Calculations on SnGeO4 [P321] (at 1 GPa) with rigid-ion Morse (force field) yield a volume of 23 Å^3/atom. With PBEsol, we obtain for LaCN2Cl [P21/m] (+4.5% biaxial strain in the (001) plane) a calculated E_gap of 3.1 eV. With LDA, we obtain for HfSnPtSe₆ [P3m1, No. 156] (+2% [11̄00] uniaxial strain, lateral dimensions fixed) an E(ε) − E(0) of 3.609 meV/atom and a uniaxial normal stress (compression negative) of 2.518 GPa. Calculations on niobium iron antimonide half-Heusler (uniaxial strain ∥ [001]: +4.5%) with GW (G₀W₀@PBEsol) yield a calculated smallest direct gap of 0.792 eV. With CHGNet 0.3.0 (machine-learned potential), we obtain for V₂GeO₄F₂ [Pnma, No. 62] a volume of 12 Å^3/atom. Experimentally, V2GeO4F2 (Pnma) has a volume of 11.33 Å³/atom (diffraction). With SevenNet-0 (machine-learned potential), we obtain for In3PAsSb [Imm2] a volume of 31 Å^3/atom. With PBE+U, we obtain for Mg₄Co₂O₇ [Cmc2₁, No. 36] a total magnetic moment per atom of 0.0 Bohr magnetons per atom. Calculations on Al2PAs [R3m] with HSE03 yield a calculated E_gap of 1.8 eV. With PET-OMat-S (machine-learned potential), we obtain for MgCdPCl [Pmm2] a lowest zone-centre optic mode frequency (negative when imaginary) of 54.66 1/cm. Calculations on lithium indate [Pna2₁, No. 33] (at p = 4 GPa) with PBE yield a mass per unit volume of 5.069 g/cm^3, a mean NN distance of 1.972 Å and a shortest distance between indium and a neighbouring atom of 2.051 Å. With PBEsol, we obtain for Hf₃TiN₄ [P2₁/m, No. 11] (+1.2% (100) biaxial strain) a calculated E_gap of 0.0 eV. Calculations on HgZnSiS₄ [I4̄, No. 82] with PBE yield a lowest zone-centre optic mode frequency (negative when imaginary) of 47.54 1/cm and a mean high-frequency relative permittivity of 6.200.